DFT results

We ran PBE0@PBE on orthorhombic Ga3AlP4 (Amm2) (-2% biaxial strain in the (001) plane) and found that its theoretical direct gap Eg,dir is 3.075 eV.
We ran PBE0 on hexagonal SnZnSSe (P-6m2) and found that its theoretical direct gap Eg,dir is 2.262 eV.
When tetragonal PbHfO3 (P4mm) is calculated with PBE, the theoretical direct gap Eg,dir is 2.641 eV. Experiment gives PbHfO3 (perovskite, Pbam) a band gap of 3.4 eV (optical measurement).
We ran PBE on hexagonal La3AgSnS7 (P6_3) and found that its theoretical direct gap Eg,dir is 1.978 eV.
We ran HSE06 on a sheet of Sn2S2SeTe (remark: doubtful: the step to a band edge, which was taken from another method's bands, may not hold here) and found that its theoretical direct gap Eg,dir is 0.395 eV.
When monoclinic W3MoS4Se4 (Pm) (+0.75% uniaxial strain along [010]) is calculated with PBE+D3(BJ), the theoretical direct gap Eg,dir is 1.214 eV.
We ran rSCAN on tetragonal TiSnS4 (I-4m2) (at 3 GPa) and found that its theoretical direct gap Eg,dir is 0.663 eV.
We ran PBE0 on monoclinic Zn6GaAl3O12 (Cm) and found that its theoretical direct gap Eg,dir is 3.928 eV.
When monoclinic In4GaAlAs6 (Cm) is calculated with r²SCANh, the theoretical direct gap Eg,dir is 0.909 eV.
We ran GLLB-SC on hexagonal BN (+2% uniaxial strain along [0001]) and found that its theoretical direct gap Eg,dir is 6.527 eV. When BN (hexagonal (h-BN), P63/mmc) is measured, the smallest direct gap is 6.4 eV (film, 300 K, photocurrent spectroscopy).
We ran HSE06@PBE on monoclinic PbSbS2Br (C2/m) (+1% uniaxial strain along [100]) and found that its theoretical direct gap Eg,dir is 2.051 eV.
We ran PBE0@PBE on CdF2 (P42/mnm) (-2.4% biaxial strain in the (001) plane) and found that its theoretical direct gap Eg,dir is 5.651 eV. Experimentally, unstrained CdF2 (Fm-3m) has a smallest direct gap of 8.4 eV.